First-principles data

According to revPBE, Cr2AlNbSe6 (R3) (+1.5% biaxial strain in the (0001) plane, other dimensions held) has a density of electronic states g(E) within roughly 0.2 eV on either side of the Fermi level of 0.292 states/eV per atom, a spin polarization near the Fermi level of -74.94 % and a maximum site-projected spin moment of 2.598 μB.

According to MACE-MPA-0 (machine-learned potential), In3PAs2 (C222_1) has a V/N of 28.5 Å³ per atom.

At the DFT-LDA level, zinc tin trioxide (ZnSnO3) (C2/m) (+1.5% uniaxial strain along [001]) shows a calculated smallest direct gap of 0.973 eV. Experimentally, unstrained ZnSnO3 (R-3) has a band gap of 3.7 eV (powder, optical absorption).

At the r2SCAN+D3(BJ)-ATM level, Al5InN6 (P31m) (+3% biaxial strain in the (0001) plane) shows a lowest ω_opt(Γ) (< 0 if imaginary) of 179.3 cm^-1.

According to HSE06 hybrid DFT, LaBO3 (Pnma) (at 1.5 GPa) has a calculated smallest direct gap of 6.870 eV.

At the DFT (PBEsol) level, C49-titanium disilicide shows an a of 3.518 Å, a b-axis length of 13.35 Å, a lattice parameter c of 3.556 Å, a density ρ of 4.139 g/cc, a ⟨dNN⟩ of 2.486 Å and a minimum first-shell distance around Si of 2.393 Å. In the lab, it shows a density of 3.85 g/cm³ (C49, X-ray). In the lab, TiSi2 (Cmcm) shows a = 3.55, b = 13.49, c = 3.55 Å (film, X-ray diffraction, on the paper's own axes).

At the r2SCAN meta-GGA level, TiNbGe2Si2 (F222) shows a formation energy per atom of -0.43 eV/atom.

According to DFT (PBEsol), ordered Ba0.5Sr0.5Hf0.5Ti0.5O3 (P4/nmm) has a calculated smallest direct gap of 1.794 eV.

At the PET-OMat-S (machine-learned potential) level, NiCu2Al3 (Fmm2) (remark: without LO-TO splitting) shows a highest Γ-point phonon frequency of 373 cm^-1.

At the MACE-MPA-0 (machine-learned potential) level, InGa5P3As3 (Pm) (remark: without LO-TO splitting) shows a highest Γ-point phonon frequency of 348 cm^-1.

According to MACE-MPA-0 (machine-learned potential), Na3As-type trirubidium antimonide (-4.5% uniaxial strain along [1-100]) has a lowest ω_opt(Γ) (< 0 if imaginary) of 28.14 cm^-1.

At the r2SCAN meta-GGA level, an isolated sheet of VPO3 (remark: doubtful) shows a CBM depth below vacuum of 4.90 eV.

According to r2SCAN meta-GGA, KLaHfRuO6 (F-43m) has a calculated VBM–CBM gap of 0.00 eV.

At the DFT (PBE) level, PbMgSe2 (P3m1) shows a formation energy per atom of -0.79 eV/atom.

According to mBJ, SnSi2O6 (C222) has a calculated VBM–CBM gap of 5.33 eV.

At the DFT (PBEsol) level, cubic perovskite yttrium monoaluminate shows a hole conductivity effective mass (directional harmonic mean) of 0.727 mₑ, a GH of 148.2 GPa, a polycrystalline Young's modulus (Hill) of 361.9 GPa, a c11 of 404.7 GPa and a c12 of 122.0 GPa.